Crystal & Symmetry & System & Theory & Result & experiment \\
\hline
Mg$_{2}$PtRhCu$_{4}$ & #139 & - & DFT-r2SCAN & electronic density of states near the Fermi level (within about 0.4 eV) 0.323 states/eV per atom; highest Γ-point phonon frequency of the simulation cell 332.9 cm⁻¹; ΔH$_{mix}$ relative to MgRhCu$_{2}$ (P4/mmm) and MgPtCu$_{2}$ (P4/mmm) -0.973 meV atom⁻¹ & - \\
Sr$_{2}$CuO$_{3}$ & #71 & - & DFT-r2SCAN & lowest optical phonon frequency at Γ (imaginary shown as negative) 119.8 cm⁻¹ & - \\
InGeCrF$_{6}$ & #143 & +1.5% uniaxial strain along [11-20], other dimensions held & TPSSh & net magnetic moment μ 0.33 μ_B/atom & - \\
Ti2CN & Pmma & - & rev-vdW-DF2 & theoretical band-gap energy 0.00 eV & - \\
HgPbS & #31 & - & sX-LDA & volume per atom 29.2 Å^3/atom & - \\
CdPb3S4 & Pm-3m & - & MACE-MPA-0 (machine-learned potential) & arithmetic mean of the Voigt and Reuss shear moduli 24.37 GPa; polycrystalline Young's modulus (Hill) 62.99 GPa; highest Γ-point phonon frequency of the simulation cell 135.0 cm⁻¹; ν$_{H}$ 0.293; longitudinal sound speed in the polycrystalline material 3.461 km/s; shear sound speed (polycrystalline) 1.874 km/s & - \\
KVCl$_{6}$ & #216 & - & DFT-HSE06 & volume per atom 30.4 Å^3/atom & - \\
CsYSe2 & P-3m1 & - & DFT-HSE06 & theoretical band-gap energy 2.84 eV & - \\
Mg$_{2}$RuGa & #194 & - & vdW-DF2 & volume per atom 18.8 Å^3/atom & - \\
Cs$_{2}$Mg$_{2}$AsSb & #99 & - & DFT-PBEsol & lowest optical phonon frequency at Γ (imaginary shown as negative) 53.07 cm⁻¹ & - \\
BaSr$_{3}$Mg$_{2}$Sb$_{4}$ & #8 & - & GW (G0W0 from r2SCAN) & theoretical minimum direct band gap 1.961 eV & - \\
WV$_{2}$C$_{3}$ & #38 & - & DFT-r2SCAN & net magnetic moment μ 0.23 μ_B/atom & - \\
NbAuLi & #67 & - & DFT-r2SCAN & lowest optical phonon frequency at Γ (imaginary shown as negative) 39.18 cm⁻¹ & - \\
Ti$_{3}$SnN$_{2}$ & #194 & - & PET-MAD-S 1.6 (machine-learned potential) & volume per atom 12.6 Å^3/atom & - \\
Ba$_{2}$ZnTeO$_{6}$ & #225 & - & DFT-PBEsol & ν$_{H}$ 0.296; longitudinal sound speed in the polycrystalline material 5.536 km/s; shear sound speed (polycrystalline) 2.979 km/s; θ$_{D}$ from elastic constants 417.3 K & - \\
Ta3B4 & Immm & - & LAK & electronic density of states near the Fermi level (within about 0.2 eV) 0.248 states/eV per atom & - \\
ZnSnO$_{2}$ & #107 & - & DD-r2SCANH & theoretical band-gap energy 2.96 eV & - \\
CuInSiS$_{4}$ & #82 & - & AM05 & E$_{form}$ -0.55 eV atom⁻¹ & - \\
Pb$_{2}$VO$_{4}$ & #139 & - & r2SCAN+rVV10 & E$_{form}$ -1.84 eV atom⁻¹ & - \\
CaTe & F-43m & - & evGW0@r2SCAN & theoretical band-gap energy 4.61 eV & CaTe (Fm-3m): optical gap 4.1 eV \\
Ni$_{5}$SiAs & #123 & - & DFT-HSE06 & elastic stiffness constant C$_{33}$ 264.0 GPa; elastic stiffness constant C$_{44}$ 93.00 GPa; ν$_{H}$ 0.344; longitudinal sound speed in the polycrystalline material 6.032 km/s; shear sound speed (polycrystalline) 2.944 km/s; θ$_{D}$ from elastic constants 436.5 K & - \\
SrV$_{2}$O$_{6}$ & #12 & - & DFT-PBEsol & lowest optical phonon frequency at Γ (imaginary shown as negative) 71.67 cm⁻¹; average ε$_{∞}$ 3.655; directionally averaged long-wavelength refractive index 1.912 & - \\
Fr2K3I2Br3 & C2/m & - & DFT-r2SCAN & static k value 5.7 & - \\
Hf$_{2}$PtSe$_{6}$ & #164 & - & r2SCAN+D3(BJ) & E$_{form}$ -1.18 eV atom⁻¹ & - \\